Computed values

According to OFR2, SrCaAu2F8 (space group I422) (remark: doubtful: a missing or small moment may come from starting with too little spin, or none) has a calculated E_gap of 0.00 eV. According to LDA, Ga2InPAs2 (space group P3m1) (remark: doubtful: the gap is so narrow that the bands may be crossed or inverted) has a calculated E_gap of 0.04 eV. At the r2SCAN+D3(BJ) level, C8H4N2S2 (space group P21/c) (at 2 GPa) shows a calculated E_gap of 2.90 eV. At the PBEsol level, LaTeSe2O (space group P4/nmm) shows a calculated E_gap of 0.00 eV. According to PBEsol, CuGe2As3 (space group Cc) (at 0.5 GPa) has a calculated E_gap of 0.00 eV. According to r2SCAN, Ca4Se3 (space group R-3m) (+1.5% biaxial strain in the (11-20) plane) has a calculated E_gap of 0.00 eV. According to HSE06, Au2CdSiS3Te (space group Cm) has a calculated E_gap of 1.03 eV. According to r2SCAN, Fe4Co2SiGe (space group P-4m2) (+4.5% shear strain between [001] and [100]) has a calculated E_gap of 0.00 eV. At the BLYP level, Sr2Cu3O5 (space group Cmmm) (+2% biaxial strain in the (010) plane, other dimensions held) shows a calculated E_gap of 0.00 eV. At the HSE06+D3(BJ) level, C10H4Br4N2 (space group Cc) (remark: doubtful: the cell isn't fully relaxed) shows a calculated E_gap of 4.21 eV. According to GW (G0W0 from r2SCAN), SO2 (space group Aea2) (+2% uniaxial strain along [010]) has a calculated E_gap of 7.11 eV. According to B3PW91, FePTe (space group P21/c) has a calculated E_gap of 2.18 eV. At the SCAN+rVV10 level, PtPdHgIn (space group Pmmm) (at 16 GPa) shows a calculated E_gap of 0.00 eV. At the DD-RSH-CAM level, C8H24In2N2 (space group P21/c) shows a calculated E_gap of 7.62 eV. At the LDA level, Sc5Sb4S (space group Immm) shows a calculated E_gap of 0.00 eV. At the vdW-DF-cx level, RhCo2Ni8 (space group C2/m) shows a calculated E_gap of 0.00 eV. According to LDA+SOC, Hf2TiGe (space group Cmcm) has a calculated E_gap of 0.00 eV. According to HSE06, LuGaO3 (space group Imma) (on the lattice of LaGaO3) has a calculated E_gap of 4.34 eV. According to HSE06+D3(BJ), C6H5FN2 (space group P-1) (at 3 GPa) has a calculated E_gap of 4.33 eV. According to LDA, 2H-TaS2 (space group P63/mmc) has a calculated E_gap of 0.00 eV. According to MGGAC, Rb2LiPF6 (space group Fm-3m) has a calculated E_gap of 4.64 eV. At the rev-vdW-DF2 level, MoSeTe (space group P63mc) shows a calculated E_gap of 0.64 eV. At the optB88-vdW level, K4IrS4 (space group C2/m) (remark: not the ground state) shows a calculated E_gap of 0.00 eV. According to HSE06, σ-Ni2P2O7 (space group P21/c) (remark: not the ground state) has a calculated E_gap of 5.06 eV. At the HSEsol level, hexagonal WC (space group P-6m2) (+1.2% uniaxial strain along [1-100]) shows a calculated E_gap of 0.00 eV. Experimentally, unstrained WC (P-6m2) has a band gap of 0 eV (a metal, no gap). According to DD-RSH-CAM, MgHgSn2O6 (space group R3) has a calculated E_gap of 3.61 eV. At the PBEsol level, Ag3InSn3Bi (space group Pmm2) (at 4.5 GPa) shows a calculated E_gap of 0.00 eV. At the HSE06 level, Cd3PbSe2Te2 (space group Fmm2) shows a calculated E_gap of 1.77 eV. According to M11, ordered Zn0.5Hg0.5S0.5Se0.5 (space group P3m1) (-1.5% biaxial strain in the (10-10) plane) has a calculated E_gap of 5.59 eV. According to optB86b-vdW+U, CrCl3 (space group Pm-3m) has a calculated E_gap of 0.00 eV. Measurements on CrCl3 (monoclinic layered, C2/m) find an optical gap of 3.1 eV (optical transmission). At the HSE06 level, Rh4NiCu5 (space group P3m1) shows a calculated E_gap of 0.00 eV. According to HSE06, ordered Au2Te0.5Se2.5 (space group I4/m) has a calculated E_gap of 0.00 eV.